Calculated properties

In5GaP4Sb2 (Pmm2), (010) plane strained biaxially by -0.8% / BEEF-vdW / average volume per atom 29 Å3/atom
Nb2RuAg3 (P63/mmc) / mBEEF / average volume per atom 17 Å3/atom
La2Cr2CSi2 (I4/mmm), at 4 GPa / r2SCAN meta-GGA / average volume per atom 17 Å3/atom
Sc2FeCo3 (R-3m), (0001) plane strained biaxially by -0.8% / DFT (PBEsol) / average volume per atom 13 Å3/atom
BaSb4O6 (P4/mmm) / DFT (PBEsol) / average volume per atom 16 Å3/atom
ZrNi8 (I4/mmm), no spin / DFT (PBEsol) / average volume per atom 11 Å3/atom
CsCd4Bi3 (P4/mmm), uniaxial [110] strain of -1.2% / PET-MAD-S 1.6 (machine-learned potential) / average volume per atom 34 Å3/atom
Pb7S5Se2 (C2/m) / DFT (PBEsol) / average volume per atom 26 Å3/atom
FeB (P-6m2) / DFT-LDA / average volume per atom 8 Å3/atom; vs expt.: FeB (Pnma): volume 8.23 Å³/atom (300 K, diffraction)
Sc2BC2 (I4/mmm), (001) plane strained biaxially by +1.5% / MACE-MPA-0 (machine-learned potential) / average volume per atom 12 Å3/atom
Mn5Ge (P-62m) / r2SCAN meta-GGA / average volume per atom 11 Å3/atom
Zn2Cd2S2SeTe (C2) / PET-OMat-S (machine-learned potential) / average volume per atom 26 Å3/atom
VMo2PtSe8 (P2/m) / rev-vdW-DF2 / average volume per atom 21 Å3/atom
MgLa3O (Pm-3m), under an applied pressure of 1 GPa / PET-OMAD-S (machine-learned potential) / average volume per atom 26 Å3/atom
Fe6InSi (P-6m2) / DFT (PBEsol) / average volume per atom 12 Å3/atom
CeIr3B (Pm-3m), -0.8% biaxial strain in the (001) plane / DFT (PBEsol) / average volume per atom 15 Å3/atom
BaMg2Au2 (I4/mmm), uniaxial [001] strain of +1.5% / DFT (PBEsol) / average volume per atom 25 Å3/atom
La3Cd4 (Immm) / DFT (PBEsol) / average volume per atom 27 Å3/atom
CuIrNiAl (Pmmm) / PET-OMat-S (machine-learned potential) / average volume per atom 13 Å3/atom
MoPdPt (Cmmm) / DFT (PBEsol) / average volume per atom 15 Å3/atom
BeCu2PbTe4 (C2) / DFT (PBEsol) / average volume per atom 27 Å3/atom
Mg3Al2O6 (R3m) / r2SCAN meta-GGA / average volume per atom 10 Å3/atom
LaAg2O4 (I4_1/a), (001) plane strained biaxially by -0.75% / r2SCAN meta-GGA / average volume per atom 14 Å3/atom
CoPt7Ge4 (Pm) / SevenNet-0 (machine-learned potential) (remark: doubtful: it relaxed to a cell whose proportions differ from the given one's by over 8%) / average volume per atom 16 Å3/atom